Formula; Symmetry; Functional; Volume per atom [Å³/atom]; observed
diaspore (aluminum oxyhydroxide); -; GGA-PBEsol; 7.3; volume 7.38 Å³/atom (diffraction)
Bi2Fe4O9; Pbam, no. 55; r²SCAN+D4; 13.4; volume 13.43 Å³/atom (diffraction)
CsCuZrS3; Cmcm, no. 63; r²SCAN+rVV10; 23.6; -
BaHgS2; Pmc21; r²SCAN+D3; 27.8; volume 27.86 Å³/atom (296 K, diffraction)
rutile titanium dioxide; -; revPBE; 10.8; volume 10.38 Å³/atom (diffraction)
cotunnite-type SnCl2; Pnma; MS2; 26.8; volume 26.49 Å³/atom (diffraction)
L12 YPd3; Pm-3m, no. 221; GGA-PBEsol; 16.7; volume 16.74 Å³/atom (diffraction)
CrB-type yttrium monosilicide; Cmcm, no. 63; B3LYP; 22.1; -
YMnO3; P63cm; GGA-PBEsol; 12.1; volume 12.52 Å³/atom (200 K, diffraction)
LaB4 (lanthanum tetraboride); P4/mbm, no. 127; LAK; 11.4; volume 11.21 Å³/atom (diffraction)
CaZn2P2; P-3m1; BLYP; 20.4; volume 19.31 Å³/atom (diffraction)
EuGa2Se4; Fddd, no. 70; HSE06+D3; 25.2; volume 26.18 Å³/atom (diffraction)
wurtzite magnesium telluride; -; BEEF-vdW; 35.1; volume 32.42 Å³/atom (diffraction)
corundum-type chromia; -; r²SCANh; 9.6; volume 9.64 Å³/atom (diffraction)
zinc-blende ZnSe; -; r²SCAN; 22.7; volume 22.76 Å³/atom (diffraction)
AgIO3 (silver iodate); Pca21, no. 29; HSE06+D3; 15.1; volume 15.94 Å³/atom (diffraction)